First-principles data

crystal & symmetry & functional & volume [Å³/atom] & observed \\
\hline
ZrO2 & C2/m & PET-OMat-S (machine-learned potential) & 15.2 & ZrO2 (P21/c): volume 11.72 Å³/atom (diffraction) \\